orthorhombic Sn2Zn3O5 [Imm2] by HSE → calculated band gap 2.38 eV
alpha-caesium lead iodide by PBE0 → calculated smallest direct gap 2.411 eV
LaCuZr2O6 [P4/mmm] by GGA-PBE (remark: doubtful) → hole mass (harmonic mean over directions) 3.268 m_e
cubic platinum diphosphide [Pa-3], using the PtAs2 cell parameters by r²SCAN → calculated smallest direct gap 1.172 eV
orthorhombic InAlAsSb [Pmm2], biaxially strained by +1% in the (001) plane, cell otherwise fixed by GGA-PBE → mean distance to the nearest neighbour 2.631 Å, shortest distance from Al to its first shell of neighbours 2.564 Å, longest distance from Al to its first shell of neighbours 2.691 Å
cubic HfSc3N4 [Pm-3m], -1.5% [001] uniaxial strain by MACE-MPA-0 (machine-learned potential) → volume 11.3 Å³ per atom
monoclinic WMoS2Se2 [Pm], biaxially strained by +2% in the (001) plane, cell otherwise fixed by rev-vdW-DF2 → hole mass (harmonic mean over directions) 0.718 m_e
tetragonal lead zirconate titanate 50/50 [I4mm], -2.4% (001) biaxial strain by r²SCAN → lattice constant a 5.556 Å, density 7.869 g/cm³, mean distance to the nearest neighbour 2.027 Å
monoclinic LaAsP2 [C2/m], -3% (010) biaxial strain by GGA-PBEsol → volume 20.0 Å³ per atom
tetragonal Al2NP [P-4m2], using the Ga2NP cell parameters by r²SCAN → shear modulus (Hill average) 71.50 GPa, Young's modulus (Hill average) 176.7 GPa, elastic constant C11 225.9 GPa, elastic constant C12 43.47 GPa, elastic constant C13 81.40 GPa
trigonal lead magnoniobate [P-3m1] by r²SCAN (remark: without LO-TO splitting) → highest zone-center phonon 827 cm⁻¹
β-tellurium(VI) oxide by HSE06+D3(BJ) → calculated band gap 2.77 eV; vs experiment: band gap = 3.25 eV (VF3-type rhombohedral (phase I, beta-TeO3), powder)
α-cristobalite germanium oxide by PBE0 → calculated band gap 6.11 eV; vs experiment: GeO2 (rutile, P42/mnm): band gap = 4.68 eV
MgCu2 [I4/mmm], -3% uniaxial strain along [100] by GGA-PBE (remark: doubtful) → energy relative to the unstrained cell -1.707 meV/atom
orthorhombic InCuO [Aem2] by GGA-PBE → longest distance from In to its first shell of neighbours 2.600 Å
Au3AgIn [P3m1], +1% biaxial strain in the (0001) plane by LAK → density of states within about 0.2 eV of the Fermi level 0.298 states/eV per atom